## Na₂Zn₃(SeO₃)₄ in C2/c, r²SCAN-relaxed geometry
TASK results
calculated energy gap: 4.71 eV

## Dy₂O₃ in Ia-3, r²SCAN-relaxed geometry
G0W0 from HSE06 results
remark: 4f levels left out
calculated energy gap: 6.49 eV
measured: band gap 4.9 eV

## Ba2YInSe5 in Cmc21, on the r2SCAN+rVV10 structure
G0W0 from r²SCAN results
calculated energy gap: 2.56 eV
measured: band gap 2.31 eV (powder, diffuse reflectance)

## CsCl-type CsBr in Pm-3m, on the r2SCAN+rVV10 structure
G0W0 from r²SCAN results
calculated energy gap: 7.42 eV
measured: band gap 7.3 eV (CsCl type, mostly low-temperature values)

## β-NaFeO2-type ZnGeN₂, r²SCAN-relaxed geometry
r²SCANh results
calculated energy gap: 3.06 eV
measured: band gap 3.3 eV (approximate value)

## β-PbO2 in P42/mnm
HSE06 results
calculated energy gap: 0.28 eV
measured: optical gap 1.7 eV (β)

## NaB₃O₅ in P2₁/c
r²SCAN+D3 results
calculated energy gap: 6.02 eV

## ScF₃ in Pm-3m
rev-vdW-DF2 results
calculated energy gap: 6.21 eV

## TlPbI₃ in Cmcm, after r2SCAN+rVV10 structural relaxation
QSGW results
calculated energy gap: 3.87 eV
measured: optical gap 2.17 eV (at an unstated temperature, by optical absorption, on a single crystal)

## orthorhombic GdScO₃, r²SCAN-relaxed geometry
HISS results
calculated energy gap: 7.12 eV

## YPtSb in F-43m, r²SCAN-relaxed geometry
r²SCAN with its own U and V results
calculated energy gap: 0.14 eV
measured: band gap 0.16 eV (high-temperature resistivity)

## CdSb in Pbca, after r2SCAN+rVV10 structural relaxation
G0W0 from HSE06 results
calculated energy gap: 0.54 eV
measured: band gap 0.48 eV (orthorhombic)

## CuCrO2 in R-3m
r²SCAN+D3 results
calculated energy gap: 1.96 eV
measured: band gap 3.2 eV

## Ga₄SnS₇ in Pc, r²SCAN-relaxed geometry
QSGW with the vertex results
calculated energy gap: 3.96 eV
measured: band gap 3.1 eV (monoclinic)

## chalcopyrite MgSiP₂ in I-42d, r²SCAN-relaxed geometry
G0W0 from r²SCAN results
calculated energy gap: 2.34 eV
measured: band gap 2.2 eV

## WOF₄ in P-1
HSE06 results
remark: it relaxed far from the starting structure
calculated energy gap: 6.57 eV

## half-Heusler HfPdSn in F-43m
HSE06+D3 results
calculated energy gap: 0.61 eV

## Cd12Ge17B8O58 in P-4
B3LYP results
calculated energy gap: 3.96 eV
measured: Cd12Ge17B8O58 (phase not stated): band gap 4.27 eV (powder)

## α-InCl, after r2SCAN+rVV10 structural relaxation
TASK results
calculated energy gap: 3.14 eV

## Mn₃Ta₂O₈ in I4₁/a
vdW-DF2 results
calculated energy gap: 1.45 eV

## KF in Fm-3m
PBE0 results
calculated energy gap: 8.89 eV
measured: band gap 10.8 eV (rock salt, mostly low-temperature values)

## CaTi2O4-type MgCr₂O₄
PBE0 results
calculated energy gap: 4.77 eV
measured: MgCr2O4 (Fd-3m): band gap 2.98 eV (nanostructure)

## rhombohedral Bi₂Se₃
r²SCANh results
calculated energy gap: 1.21 eV
measured: band gap 0.3 eV (298 K)

## rhombohedral Cs₄PbBr₆, after r2SCAN+rVV10 structural relaxation
PBE0 results
calculated energy gap: 5.42 eV
measured: optical gap 3.9 eV (Pb2+ A-band transition energy)

## Sm4GaSbS9 in Aea2, on the r2SCAN structure
G0W0 from r²SCAN results
remark: 4f levels left out
calculated energy gap: 3.50 eV
measured: band gap 2.23 eV (orthorhombic)

## CsPbI₂Br in Pnma
r²SCAN+rVV10, corrected for spin-orbit coupling results
calculated energy gap: 1.08 eV

## Tl₆SeI₄ in P4/mnc, after r2SCAN+rVV10 structural relaxation
PBEsol with ACBN0's U's results
calculated energy gap: 1.54 eV
measured: band gap 1.86 eV

## cubic perovskite BaTiO₃
r²SCANh results
calculated energy gap: 3.00 eV
measured: band gap 3.41 eV (thermal gap from high-temperature equilibrium conductivity (above 600 C), conductivity minimum vs PO2)

## ZrCl₄ in P2/c
optB86b-vdW results
calculated energy gap: 3.50 eV

## hexagonal InGaO3 in P63/mmc
HSE06 results
calculated energy gap: 3.31 eV
measured: InGaO3 (β-Ga2O3 type, C2/m): band gap 3.3 eV (approximate)

## perovskite EuMnO₃
PBE0 results
calculated energy gap: 2.61 eV

## NaYbP₂S₆ in P-1
r²SCANh results
calculated energy gap: 0.60 eV